First-principles data

We ran PBEsol+D3 on trigonal Ga₄S₃Se (P3m1) (+1.5% isotropic strain within the (0001) plane) and found that its electron effective mass m* is 0.15 m_0.
When BaGa2H2 (P-3m1) (+3% uniaxial strain along [0001]) is calculated with vdW-DF-cx, the calculated band gap is 0.00 eV.
We ran r²SCAN on orthorhombic AsCoPdSb (Pmm2) (+1.2% isotropic strain within the (001) plane) and found that its longest Pd–X distance (X = first-shell neighbor) is 2.777 Å and its out-of-plane strain normal to (001) is -1.406 %.
When orthorhombic WTi₂VO₈ (tungsten titanium vanadium oxide) (C222) (under uniaxial strain of +3.6% in the [010] direction) is calculated with PBE, the net spin moment is 0.22 μB/atom.
We ran PBEsol on tetragonal SrY₂Ta₂O₉ (strontium yttrium tantalum oxide) (I4/mmm) (under an applied pressure of 4 GPa) and found that its direction-averaged hole mass mh (harmonic mean) is 1.508 m_0.
We ran RPBE on hexagonal InGaS₂ (indium gallium sulfide) (P6̄m2) and found that its calculated band gap is 1.15 eV.
We ran PBEsol on tetragonal Ru-Cu-Al compound RuCuAl₄ (P4/mmm) and found that its average volume per atom is 16.3 A^3/atom.
We ran optB88-vdW on Co5C8 (F-43m) and found that its largest atomic spin magnetic moment is 0.001 Bohr magnetons.
When monoclinic Ga₅Al₃N₈ (gallium aluminum nitride) (Cm) (-2.4% isotropic strain within the (001) plane) is calculated with MACE-MPA-0 (machine-learned potential), the average volume per atom is 10.9 A^3/atom.
We ran PBEsol on monoclinic O₈Si₃Sn (P2/m) (under uniaxial strain of +1.5% in the [001] direction) and found that its calculated smallest direct gap is 2.914 eV.
When orthorhombic CrNbO₄ (chromium niobium oxide) (Cmmm) is calculated with PBEsol, the net spin moment is 0.50 μB/atom.
We ran MACE-MPA-0 (machine-learned potential) on monoclinic W₃Ti₂Si₄ (tungsten titanium silicide) (C2/m) (remark: without LO-TO splitting) and found that its maximum zone-center phonon frequency (no LO-TO splitting) is 382 cm-1.
We ran MACE-MPA-0 (machine-learned potential) on orthorhombic Nb-Mo compound NbMo (Cmmm) (under an applied pressure of 16 GPa) and found that its lowest ω_opt(Γ) (< 0 if imaginary) is 195.6 cm-1.
When hexagonal MoS₂Se₂W (P6̄m2) (-1% isotropic strain within the (0001) plane) is calculated with r2SCAN+D3(BJ) (remark: without LO-TO splitting), the maximum zone-center phonon frequency (no LO-TO splitting) is 468 cm-1.
When orthorhombic CaAl₂HfO₆ (calcium aluminum hafnium oxide) (Pmma) (ordered, space group Pmma, 67% unlike pairs) is calculated with SevenNet-0 (machine-learned potential), the maximum zone-centre phonon frequency ω_max of the modelled cell is 746.4 cm-1 and the E − E(Imm2 ordering) is 13.18 meV atom⁻¹.
When tetragonal KLaZr₂O₆ (potassium lanthanum zirconium oxide) (P4/mmm) (under an applied pressure of 5 GPa) is calculated with PBE, the average volume per atom is 14.0 A^3/atom.
We ran PBE on orthorhombic MnRhGe (manganese rhodium germanide) (Ima2) and found that its average volume per atom is 14.8 A^3/atom. Measurements on it find a volume of 14.71 Å³/atom (diffraction).
We ran r2SCAN+rVV10 on L12 FePd₃ and found that its DOS near EF (about ±0.2 eV) is 0.597 states/eV per atom, its average vF is 3.685 10⁵ m/s, its spin polarization near EF is -50.82 % and its largest atomic spin magnetic moment is 3.510 Bohr magnetons. Experimentally, FePd3 (Pm-3m) has an ordered moment of 2.73 μB (Cu3Au type, for Fe, 300 K, neutron diffraction and magnetization).
When rock salt AgCl is calculated with PBE+rVV10L, the average volume per atom is 21.3 A^3/atom. As measured, it has a volume of 21.33 Å³/atom (diffraction).
We ran PBE on tetragonal Hf₂O₈PbSi (I4̄m2) and found that its mass density is 7.944 g/cm^3, its average distance from each atom to its closest neighbor is 1.893 Å, its a-axis length is 6.785 Å, its c is 6.540 Å and its mean distance between the lead site and the 4 closest atoms is 2.028 Å.
When orthorhombic VPt₂Si₃ (vanadium platinum silicide) (Pmc2₁) is calculated with r²SCAN, the longest Si–X distance (X = first-shell neighbor) is 2.958 Å.
When trigonal Ta₂Nb₃VN₆ (tantalum niobium vanadium nitride) (P3m1) is calculated with PET-MAD-S 1.6 (machine-learned potential), the heat of formation is -1.35 eV per atom.
We ran PBE+D3(BJ) on monoclinic AuGaCl₄ (gold gallium chloride) (C2/m) and found that its mass density is 4.823 g/cm^3, its average distance from each atom to its closest neighbor is 2.440 Å, its a-axis length is 11.66 Å, its lattice parameter b is 3.555 Å, its c is 6.959 Å and its mean distance between the gold site and the 6 closest atoms is 2.774 Å.
When zinc blende GeSi is calculated with GW (G0W0 from PBE), the calculated band gap is 1.05 eV. Experimentally, Si0.5Ge0.5 (alloy, amorphous) has an optical gap of 1.45 eV (film, hydrogenated a-Si,Ge:H, about 50 at.% Ge, glow discharge, Tauc plot).
When BaGeF6 (R-3m) (+2.4% biaxial strain in the (0001) plane) is calculated with PBE (remark: doubtful), the lowest ω_opt(Γ) (< 0 if imaginary) is 48.24 cm-1.
When Hf2CoNi2Si4 (Imm2) is calculated with PET-OMat-S (machine-learned potential) (remark: without LO-TO splitting), the maximum zone-center phonon frequency (no LO-TO splitting) is 413 cm-1.
When antifluorite K₂O (Fm3̄m) (under uniaxial strain of -1.6% in the [111] direction) is calculated with PBEsol (remark: without LO-TO splitting), the maximum zone-center phonon frequency (no LO-TO splitting) is 219 cm-1.
When SnGeSi2O8 (C2) (+2.4% biaxial strain in the (100) plane) is calculated with HSE06@PBE, the calculated band gap is 5.14 eV.
We ran SevenNet-0 (machine-learned potential) on tetragonal TiWCr₂C₂ (titanium tungsten chromium carbide) (P4mm) and found that its average volume per atom is 10.9 A^3/atom.
When trigonal GeN₂Zn (P3m1) is calculated with PET-OMAD-S (machine-learned potential), the heat of formation is -0.15 eV per atom.
When hexagonal WMoS₄ (tungsten molybdenum sulfide) (P6̄m2) is calculated with PBE+D3(BJ), the static εr is 12.3.
We ran PBE on trigonal MoNbN (molybdenum niobium nitride) (P3m1) and found that its average volume per atom is 13.1 A^3/atom.